compound	space group	case	theory	remark	result	experimental value
Sc3Ru2Al	P4/mmm	-	optB88-vdW	-	calculated bandgap energy 0.00 eV	-
Lu₄CNO₂	I4/mmm, tetragonal	-	MACE-MPA-0 (machine-learned potential)	-	shear modulus (VRH average) 107.2 GPa; Young's modulus (Voigt–Reuss–Hill average) 260.7 GPa; C11 287.7 GPa; C12 64.58 GPa; C13 80.38 GPa; C33 362.6 GPa	-
BaPt₂B₂C	I4/mmm, tetragonal	-	PBEsol	-	formation energy per atom -0.40 eV per atom	-
CaCAs₂	R-3m, rhombohedral	-	PBEsol	doubtful	average high-frequency dielectric constant 11.26; directionally averaged long-wavelength refractive index 3.355	-
BaCaLaNbO6	Cm	-	r2SCAN	-	calculated bandgap energy 3.92 eV	-
NaCl-type HgSe	-	-	HSE03	-	volume per atom 23.6 A^3/atom	HgSe (F-43m): volume = 28.07 Å³/atom (diffraction)
CaCuPtSi₂	I-4m2, tetragonal	+1.2% biaxial strain in the (001) plane	PBEsol	-	lowest optical phonon frequency at Γ (imaginary shown as negative) 83.86 cm⁻¹	-
W₄Ti₂C₃Si₃	P3m1, trigonal	-	PBEsol	-	average DOS within approximately ±0.4 eV of the Fermi level 0.502 states/eV per atom; shear modulus (VRH average) 139.1 GPa; Young's modulus (Voigt–Reuss–Hill average) 352.0 GPa; C11 404.0 GPa; C12 159.4 GPa; C13 163.2 GPa	-
MgHfN₂	Pnma, orthorhombic	-	PET-MAD-S 1.6 (machine-learned potential)	-	volume per atom 13.0 A^3/atom	-
1T-SiTe₂	-	+2% uniaxial strain along [11-20]	r2SCAN+D3(BJ)	-	a-axis length 3.761 angstrom; length of lattice vector c 6.721 angstrom; D_calc 5.622 g/cm3; mean distance to the closest neighbouring atom 2.702 angstrom; shortest center-to-vertex distance in the Si coordination polyhedron 2.702 angstrom; longest Si bond length in the first coordination shell 2.719 angstrom	unstrained SiTe2 (CdI2 type, P-3m1): density = 4.39 g/cm³ (pycnometry)
SrHOBr	P3m1, trigonal	-	HSE06+BSE	-	refractive index at λ = 589 nm from the Bethe–Salpeter equation 1.911	-
Pb6CdS7	I4/mmm	-	r2SCAN	-	volume per atom 26.0 A^3/atom	-
WSSe	R3m, rhombohedral	+1% biaxial strain in the (0001) plane	LDA	-	calculated direct band gap 1.724 eV	WSSe (alloy, P63/mmc): optical gap = 1.77 eV (1 layer, micro-photoluminescence peak)
NbCoSi	P-62m	-	MACE-MPA-0 (machine-learned potential)	-	formation energy per atom -0.66 eV per atom	-
ScZr₂	I4/mmm, tetragonal	-	r2SCAN+SOC	-	volume per atom 23.6 A^3/atom	-
ordered Hf₀.₅Zr₁.₅CN	Pmmm, orthorhombic	on the lattice of HfTi3C2N2	HSE06	-	calculated bandgap energy 0.00 eV	-
InGa₅PBi₅	Pmm2, orthorhombic	-	LDA	-	volume per atom 29.5 A^3/atom	-
MgZn4Se3Te2	Cm	-	r2SCAN	-	formation energy per atom -0.83 eV per atom	-
TiSnTe₄	P3m1, trigonal	-	PBEsol+DMFT	-	largest paramagnetic-state d-shell local moment at long times 0.137 μ_B; largest instantaneous d-shell magnetic moment 1.517 μ_B; quasiparticle mass renormalization 1.062	-
CaIrRh	Imma, orthorhombic	-	PBEsol	-	formation energy per atom -0.40 eV per atom	-
SrPd₂P₂	I4/mmm, tetragonal	-	SevenNet-0 (machine-learned potential)	-	formation energy per atom -0.85 eV per atom	-
Mg3InSc4Ni2	Amm2	-	r2SCAN+rVV10	doubtful: the cell and its end members may not have kept one structure	excess enthalpy over a mechanical mixture of I4/mmm Mg₂Sc₂Ni and I4/mmm In₂Sc₂Ni -55.80 meV/atom	-
AuGaSSe	I2₁2₁2₁, orthorhombic	-	r2SCAN+SOC	-	directional harmonic mean hole mass ⟨1/mh*⟩⁻¹ 1.004 m₀	-
ordered PbCaI₀.₅Br₃.₅	Cm, monoclinic	-	rVV10	-	calculated direct band gap 2.977 eV	-